Calculated properties

| crystal | space group | theory | remark | result | lab value |
|---|---|---|---|---|---|
| β-brass (CuZn) | Pm-3m | SCAN | doubtful: it includes the strain energy of another functional's geometry | energy of formation -0.10 eV per atom | formation enthalpy -23.9 kJ/mol |
| ScY$_{2}$N$_{3}$ | P$\bar{3}$m1, #164 | MS2 | doubtful: it includes the strain energy of another functional's geometry | energy of formation -1.88 eV per atom | - |
| SnBiSbTe$_{4}$ | R3m, #160 | rev-vdW-DF2 | - | volume 32.5 Å³ per atom | - |
| NbZrSi2O8 | P-4m2 | GGA-PBEsol | - | energy of formation -2.48 eV per atom | - |
| Cs$_{2}$CaH$_{2}$Cl$_{2}$ | P4/mmm, #123 | SevenNet-l3i5+D3(BJ) (machine-learned potential) | - | lowest optical phonon at the zone centre (negative if imaginary) 32.97 cm⁻¹ | - |
| NiFe | Pm$\bar{3}$m, #221 | optB88-vdW | doubtful: it includes the strain energy of another functional's geometry | energy relative to the P4mm structure 124.2 meV/atom | - |
| MnVSb$_{2}$Br$_{2}$ | Pm, #6 | GGA-PBEsol | - | net moment 0.69 μB per atom | - |
| Co4GeAs | P-6m2 | SevenNet-0 (machine-learned potential) | - | elastic constant C11 135.1 GPa; elastic constant C12 344.5 GPa; elastic constant C13 130.2 GPa; elastic constant C33 272.7 GPa; elastic constant C44 9.54 GPa | - |